{"compound": "CdAg2GeSe4", "space_group": "P1, No. 1", "method": "GGA-PBEsol", "density [g/cm³]": 5.782, "mean distance to the nearest neighbour [Å]": 2.469, "lattice constant a [Å]": 7.206, "lattice constant b [Å]": 7.220, "lattice constant c [Å]": 8.373}
{"compound": "alpha-cristobalite SiO2", "space_group": "P41212", "system": "-1% uniaxial strain along [001]", "method": "Tersoff (force field)", "energy relative to the unstrained cell [meV/atom]": 0.224, "uniaxial stress, positive in tension [GPa]": -0.468}
{"compound": "TiHfSrBaO6", "space_group": "F-43m, No. 216", "method": "GGA-PBE", "computed smallest direct gap [eV]": 2.405}
{"compound": "TiAl2", "space_group": "Cmmm", "system": "+1% uniaxial strain along [010]", "method": "PET-OMAD-S (machine-learned potential)", "volume [Å³ per atom]": 16, "experimental value": "unstrained TiAl2 (Cmmm): volume = 16.09 Å³/atom (diffraction)"}
{"compound": "Ga4Fe6Li", "space_group": "R-3m, No. 166", "system": "-1.5% biaxial strain in the (0001) plane", "method": "GGA-PBEsol", "density of states within about 0.4 eV of the Fermi level [states/eV per atom]": 0.567, "spin polarisation near the Fermi level [%]": -28.18, "largest spin moment on one atom [μB]": 1.938, "mean in-plane stress, positive in tension [GPa]": -6.295}
{"compound": "GeSi2", "space_group": "I-4m2", "system": "+0.5% biaxial strain in the (001) plane", "method": "MACE-MPA-0 (machine-learned potential)", "remark": "without LO-TO splitting", "top optical phonon [cm⁻¹]": 390}
{"compound": "Nb5C2N3", "space_group": "R-3m, No. 166", "system": "+3% biaxial strain in the (10-10) plane, other dimensions held", "method": "GGA-PBE", "mean distance to the nearest neighbour [Å]": 2.228, "shortest distance from C to its first shell of neighbours [Å]": 2.203, "longest distance from C to its first shell of neighbours [Å]": 2.225}
{"compound": "WHfIn2O7", "space_group": "Cm, No. 8", "method": "PET-OMat-S (machine-learned potential)", "remark": "without LO-TO splitting", "top optical phonon [cm⁻¹]": 889}
{"compound": "CuTe", "system": "nanosheet", "method": "GGA-PBEsol", "density of states within about 0.2 eV of the Fermi level [states/eV per atom]": 0.316}
{"compound": "GaP", "system": "on the lattice of GaAs", "method": "HSE06@PBE", "computed band gap [eV]": 1.3, "experimental value": "unstrained GaP (F-43m): band gap = 2.26 eV (300 K)"}
{"compound": "Zn2NiPd", "space_group": "P4/mmm, No. 123", "system": "+1.6% uniaxial strain along [110]", "method": "PET-OMat-S (machine-learned potential)", "volume [Å³ per atom]": 13}
{"compound": "TiO2", "space_group": "Pnma", "system": "-3% biaxial strain in the (001) plane", "method": "Buckingham (force field)", "remark": "doubtful: it relaxed to a cell whose proportions differ from the given one's by over 8%", "energy relative to the unstrained cell [meV/atom]": 4.352, "mean in-plane stress, positive in tension [GPa]": -1.419}